First-principles data

orthorhombic CrF2 (chromium(II) fluoride) (Pna2_1) by r2SCAN+U+rVV10 → maximum atomic magnetic moment μ_max 3.11 μB, saturation magnetization 1.24 T, magnetic energy difference ΔE = E_other − E_FM (lowest-energy other order) 2 meV per magnetic atom; vs experimental value: CrF2 (distorted rutile, P21/c): ordered moment = 4 μB (for Cr)
HgZnTe2 (I-42d) by PBEsol, quasi-harmonic to first order → α_L (directional mean, 300 K, PBEsol) 7.6 10⁻⁶/K, average linear thermal expansion coefficient from 300 to 1000 K calculated with PBEsol 7.9 10⁻⁶/K, average Grüneisen parameter at 300 K (PBEsol) 0.79, PBEsol thermal pressure coefficient at 300 K 1.03 MPa/K
orthorhombic Ag2Te (silver telluride) (P2_12_12_1) by r2SCAN+rVV10 → average volume per atom 22.7 Å3/atom; vs experimental value: Ag2Te (P21/c): volume = 22.61 Å³/atom (diffraction)
trigonal MgB2C2 (P-3m1) by r2SCANh → calculated direct gap E_g^dir 4.06 eV, density 3.17 g cm⁻³, energy relative to competing phases 202 meV atom⁻¹
cubic Mg2CO4 (Fd-3m) by r2SCAN → optical dielectric constant calculated with r2SCAN 3.18
orthorhombic Cs2NaInBi2 (Ibam) by PBE → net magnetic moment μ 0.00 Bohr magnetons per atom
cubic Cs3TaS4 (P2_13) by r2SCAN+rVV10 → heat of formation -1.52 eV/atom
tetragonal K2CuCdF6 (P4/mmm) by r2SCAN → density 4.11 g cm⁻³, energy relative to competing phases 38 meV atom⁻¹, E_coh 3.70 eV/atom
triclinic ordered Hf0.7Ti0.3O2 (P-1) by HSE06 → calculated direct gap E_g^dir 4.64 eV, calculated band gap in the presence of spin-orbit coupling 4.61 eV, density 8.50 g cm⁻³, energy relative to competing phases 26 meV atom⁻¹
zinc blende Ge0.5Si0.5 (F-43m) by HSE06 → calculated direct gap E_g^dir 2.55 eV
monoclinic CsSCN (cesium thiocyanate) (Cm) by r2SCAN → density 2.87 g cm⁻³, E_coh 4.54 eV/atom; vs experimental value: CsSCN (orthorhombic, Pnma): density = 2.98 g/cm³
monoclinic Cs4BSe2I3 (C2/m) by r2SCAN → density 3.40 g cm⁻³, energy relative to competing phases 56 meV atom⁻¹, E_coh 3.11 eV/atom
alpha-tungsten monoboride by PBE → K_0 343 GPa; vs experimental value: bulk modulus = 381 GPa (powder, radial X-ray diffraction in a diamond anvil cell to 36 GPa)
monoclinic AuIrF8 (P2_1) by PBE → average volume per atom 20.4 Å3/atom
Gd2LuFeO6 (P21/c) by r2SCAN → average volume per atom 12.6 Å3/atom
rhombohedral Mg2NCl (magnesium nitride chloride) (R-3m) by HSE06 → calculated band gap 3.33 eV
hexagonal MgNi2H6 (P6/mmm) by r2SCAN → density 3.83 g cm⁻³, energy relative to competing phases 83 meV atom⁻¹, E_coh 2.83 eV/atom, DOS at the Fermi level 0.17 per eV per atom
monoclinic KBaNb2Se6 (Cm) by LDA → heat of formation -1.16 eV/atom
rhombohedral Rb3VO3Se (R3c) by r2SCAN+rVV10 → average volume per atom 24.6 Å3/atom
monoclinic CaLu2Ag2S5 (C2/m) by HSE06 with spin-orbit coupling → HSE06 direct–fundamental gap difference including SOC 0.81 eV, HSE06 band gap reduction due to spin-orbit coupling 0.01 eV
hexagonal ScMg2Ir2Ga3 (P-6m2) by PBE → average volume per atom 17.6 Å3/atom
orthorhombic Na3Mn2NiP3 (Cmme) by r2SCAN → average volume per atom 17.5 Å3/atom
SrCaBi (I4/mmm) by r2SCAN → modulus of rigidity (G) 25.1 GPa, elastic modulus (E) 60 GPa
rhombohedral bismuth telluride by r2SCAN+rVV10 → net magnetic moment μ 0.00 Bohr magnetons per atom
triclinic BaAl2GeS6 (P1) by r2SCANh → net magnetic moment μ 0.00 Bohr magnetons per atom
benitoite-type TlGe3TaO9 by r2SCAN+rVV10 → average volume per atom 15.4 Å3/atom; vs experimental value: volume = 15.50 Å³/atom (diffraction)
orthorhombic ScMn2Ni3Sb3 (Imm2) by r2SCAN → heat of formation -0.54 eV/atom
monoclinic NaPt2AlO6 (C2/m) by r2SCAN+rVV10 → calculated direct gap E_g^dir 2.85 eV
tetragonal SrFeH8 (P4/nmm) by HSE06 → calculated direct gap E_g^dir 3.89 eV
orthorhombic KNiFeF6 (Pmmm), element: Fe by PBEsol+U+V (U and V by linear response) → maximum local magnetic moment (PBEsol+U+V) 3.95 μB
monoclinic Cs2Ti2As2O (C2/m) by r2SCAN → density 4.51 g cm⁻³, energy relative to competing phases 51 meV atom⁻¹, E_coh 4.11 eV/atom, DOS at the Fermi level 0.53 per eV per atom
hexagonal NaReN2 (P6_3/mmc) by HSE06 → calculated direct gap E_g^dir 2.62 eV